DFT results

## (10-10)-oriented SnCu2Li surface (space group P63/mmc, #194), slab thickness = 3.6 Å
LDA results
surface energy: 1.60 J/m2

## TiVO4 (space group P21/m)
PBE results
remark: doubtful: it includes the strain energy of another functional's geometry
formation energy: -2.68 eV/atom

## lithium-intercalated graphite (LiC6)
PBEsol results
lattice constant a: 4.310 Å
lattice constant c: 3.632 Å
density: 2.245 g/cm³
mean distance to the nearest neighbour: 1.560 Å
shortest distance between two atoms: 1.434 Å
measured: a = 4.32, c = 3.7 Å (in situ neutron powder diffraction)

## ordered Ta0.5Nb1.5CN (space group Pmm2, #25)
LDA results
remark: doubtful: it includes the strain energy of another functional's geometry
formation energy: -0.92 eV/atom

## BaClBr (space group P4/nmm), (100) surface, 12.3 Å film
PBE results
surface energy: 0.17 J/m2

## FeMnTe2 (space group P-4m2, #115), nanosheet, 1 monolayer
LDA results
formation energy: 0.09 eV/atom

## TiTa2C3 (space group P-3m1, #164)
LDA results
density of states within about 0.4 eV of the Fermi level: 0.319 states/eV per atom

## ordered Sn0.5Ge0.25Si0.25 (space group P3m1, #156), neutral germanium-site vacancy (V_Ge) (next to 4 Si), simulation box of 32 atoms
r2SCAN results
density of states within about 0.4 eV of the Fermi level: 0.200 states/eV per atom

## NaAsF6, (001) film, about 8 Å thick (on the ordered crystal's own axes)
PBEsol results
electron affinity: 4.56 eV

## In, thin (110)-oriented layer, thickness ≈ 13 Å
r2SCAN results
work function: 3.89 eV

## (11-20)-oriented MnCdS2 surface (space group R3m, #160), slab thickness = 8.2 Å
PBE results
remark: not the ground state
surface energy: 0.38 J/m2

## ordered Hf0.75Zr0.25O2 (space group P-4m2, #115), neutral oxygen-site vacancy (V_O) (site 2 of 4), 48-atom supercell, referenced to the pure elements
PBEsol results
remark: doubtful: it includes the strain energy of another functional's geometry
formation energy: 6.28 eV

## Sn2ZrSeS5, nanosheet
r2SCAN results
hole mass (harmonic mean over directions): 0.496 m_e
energy of mixing from ZrSn2S6 and ZrSn2Se6 as such sheets: -5.229 meV/atom

## Bi2Te3 (space group R-3m), sheet, 1 layer
r2SCAN results
electron affinity: 4.20 eV
measured: Bi2Te3 (R-3m): electron affinity = 5.2 eV

## In2AlGaSe2Te2 (space group Pm), sheet, 2 layers
PBE+D3(BJ) results
electron effective mass: 0.18 m_e

## In2GaSb2As (space group Imm2), (010) surface, 13.3 Å film
PET-OMAD-S (machine-learned potential) results
surface energy: 0.42 J/m2

## (100)-oriented NiPdSi2 surface (space group Pmn21, #31), slab thickness = 3.4 Å
PBE results
work function: 4.71 eV

## H4MnO2BrCl (space group Cm, #8)
r2SCAN results
remark: not the ground state
largest spin moment on one atom: 4.549 μB
energy of mixing from H4MnO2Cl2 and H4MnO2Br2 in the C2/m structure: 3.029 meV/atom

## TiWTe8 (space group P422), (110) surface, 9.1 Å film
WC results
work function: 3.95 eV

## MoTaSe4 (space group P-6m2, #187)
revTPSS results
density of states within about 0.4 eV of the Fermi level: 0.363 states/eV per atom

## PtCuAl4 (space group I422), neutral Al-on-Cu antisite, 24-atom cell
PBEsol results
density of states within about 0.4 eV of the Fermi level: 0.360 states/eV per atom

## Sc2Ge2S5 (space group P-3m1), sheet, 1 layer
rev-vdW-DF2 results
electron affinity: 5.18 eV

## (100)-oriented theta-Al2O3 surface, slab thickness = 22.7 Å
SevenNet-0 (machine-learned potential) results
surface energy: 0.59 J/m2
measured: Al2O3 (phase not stated): mean surface energy = 0.905 J/m² (face)

## C49 TiSi2 (space group Cmcm), (001) surface, 5.4 Å film
PBE results
work function: 4.46 eV
measured: TiSi2 (Fddd): work function = 4 eV (approximate mid-value of reported values)